First-principles data

We ran SevenNet-0 (machine-learned potential) on orthorhombic CoCuGeSi in Pmn2_1 and found that its ΔEf is -0.16 eV per atom.
We ran PET-OMat-S (machine-learned potential) on cubic In in I-43d and found that its volume is 27.8 Å³ per atom. In the lab, In (I4/mmm) shows a volume of 25.49 Å³/atom (diffraction).
When tetragonal barium platinum silicide (BaPtSi3) in I4mm is calculated with r2SCAN, the theoretical electronic band gap is 0.00 eV. In the lab, it shows a band gap of 0 eV (a metal, no gap).
We ran HSE06@PBE on the (100) surface of rutile MgF2 in P42/mnm (9.3 Å film) and found that its IP is 11.36 eV.
We ran PBE+D3(BJ) on the (110) surface plane of tetragonal barium strontium bismuth chloride (BaSrBiCl) in P4/mmm (9.9 Å film) and found that its CBM depth below vacuum is 2.64 eV.
We ran PBE on a Bi substitutional on Ti in orthorhombic TiSi2O6 in C222 (1 in 4) and found that its lattice parameter a is 5.189 Å, its lattice constant b is 9.610 Å, its unit cell dimension c is 5.899 Å, its average bond length at the dopant site (4 nearest neighbors) is 2.127 Å and its change in cell volume per atom is 2.205 %.
We ran revPBE on a neutral Ge-on-Si antisite defect in orthorhombic ordered Si0.5Ge0.5 in Pmma (32-atom cell, Ge-rich) (remark: doubtful: it includes the strain energy of another functional's geometry) and found that its defect formation energy is 0.08 eV.
We ran PBEsol on monoclinic sodium magnesium silver oxide (Na11MgAg4O8) in C2 and found that its lattice parameter a is 8.009 Å, its lattice constant b is 10.87 Å and its unit cell dimension c is 8.029 Å.
When a freestanding sheet of CdI2-type MgI2 in P-3m1 (1 layer) is calculated with MACE-MPA-0+D3(BJ) (machine-learned potential), the cleaving energy is 0.20 J/m^2.
When the (110) surface plane of orthorhombic zirconium tin selenide (ZrSnSe4) in Imma (5.4 Å film) is calculated with PBE, the IP is 5.64 eV.
When N substituting for C in 3C-SiC in F-43m (3.7% N) is calculated with PBEsol, the lattice parameter a is 4.351 Å, the average bond length at the dopant site (4 nearest neighbors) is 1.912 Å and the change in cell volume per atom is -0.528 %.
We ran PBEsol on a (110)-oriented slab of RhPd intermetallic (about 8 Å thick ({100} on the underlying cubic axes), with Fe for the outermost Pd) and found that its magnetization M is 1.09 μ_B/atom.
When the tetragonal ordered Sc0.5Al0.5N(110) surface in P4/mmm (12.9 Å film) is calculated with PBEsol, the CBM depth below vacuum is 2.53 eV.
When the (010) surface of TaIrSi2 in Pmn21 (11.2 Å film) is calculated with PBE, the D(E) averaged from about 0.2 eV below to about 0.2 eV above EF is 0.629 states/eV per atom.
When the (100) surface plane of orthorhombic cadmium mercury zinc telluride (CdHgZnTe3) in Imm2 (6.7 Å film) is calculated with LDA (remark: doubtful: it includes the strain energy of another functional's geometry), the surface energy γ is 0.34 J/m^2.
When tetragonal RhNiAl2 intermetallic in P4/mmm is calculated with r2SCAN, the lattice parameter a is 2.934 Å, the unit cell dimension c is 5.812 Å, the crystal density is 7.155 g/cm³, the mean NN distance is 2.515 Å and the closest atom–atom distance is 2.497 Å.
When a Zn substitutional on Fe in tetragonal iron antimonide (FeSb2) in I4/mcm (1 in 8) is calculated with PBEsol, the D(E) averaged from about 0.4 eV below to about 0.4 eV above EF is 0.810 states/eV per atom, the degree of spin polarisation around EF is -3.30 %, the total magnetic moment per cell is 3.758 μ_B and the max. atomic spin moment ms is 1.749 μ_B.
We ran r2SCAN on the (110) surface plane of orthorhombic VPtNi intermetallic in Pmmm (4.3 Å film) and found that its work function φ is 4.90 eV.
We ran SevenNet-0 (machine-learned potential) on the orthorhombic ordered In0.6Ga0.2Al0.2P(010) surface in Imm2 (8.1 Å film) and found that its surface energy γ is 0.59 J/m^2.
We ran GFN1-xTB (tight binding) on Ga5AlN6 in R3 and found that its polycrystalline shear modulus in the Voigt-Reuss-Hill approximation is 51.98 GPa, its VRH-averaged elastic modulus E is 132.4 GPa, its elastic constant C11 is 174.2 GPa, its elastic constant C12 is 64.73 GPa, its elastic constant C13 is 50.30 GPa and its elastic constant C33 is 199.0 GPa.
We ran WC on the L10 FePt(110) surface in P4/mmm (5.7 Å film) and found that its work function φ is 4.94 eV.
We ran PBEsol on a Nb substitutional on Ta (next to 7 Ge and 3 Si) in monoclinic Ta3Ge5Si in C2 (1 in 9) and found that its D(E) averaged from about 0.4 eV below to about 0.4 eV above EF is 0.323 states/eV per atom.
We ran PBEsol on a freestanding sheet of ordered Sc2S0.5Se1.5Te and found that its CBM depth below vacuum is 5.08 eV.
When the L11 NiCu(11-20) surface (6.2 Å film) is calculated with PBEsol, the work function φ is 4.61 eV.
We ran PBE on a Pt substitutional on Ag (site 2 of 3) in trigonal Ag5In3 intermetallic in P-3m1 (1 in 20) and found that its D(E) averaged from about 0.4 eV below to about 0.4 eV above EF is 0.329 states/eV per atom.
We ran PBE+D3(BJ) on SnGeSb4Te8 in Cm and found that its lattice parameter a is 27.40 Å, its lattice constant b is 4.284 Å, its unit cell dimension c is 7.427 Å, its crystal density is 6.501 g/cm³, its mean NN distance is 2.983 Å and its ∠(a, c) of the conventional cell is 95.23 degrees.
We ran PBE on the orthorhombic IrSbTe(100) surface in Pca2_1 (16.0 Å film) and found that its IP is 4.79 eV.
When a Nb substitutional on Ta in hexagonal tantalum tungsten sulfide (TaWS4) in P-6m2 (1 in 4) is calculated with PBE+D3(BJ), the substitutional energy is -0.01 eV.
When a neutral S vacancy (site 2 of 4) in Mo3ReS8 in Pmm2 (24-atom cell, from the pure elements) is calculated with PBE+D3(BJ), the defect formation energy is 1.68 eV.
When a (11-20)-oriented slab of indium gallium aluminum arsenide (InGaAlAs3) (about 8 Å thick (on the ordered crystal's own axes), with P for the outermost As) is calculated with PBE+D3, the IP is 5.16 eV.
We ran r2SCAN on Zr3Ag in Pm-3m and found that its lattice parameter a is 4.399 Å.
We ran PET-OMAD-S+D3(BJ) (machine-learned potential) on a freestanding sheet of Ga6Te5Se and found that its ΔEf is -0.19 eV per atom.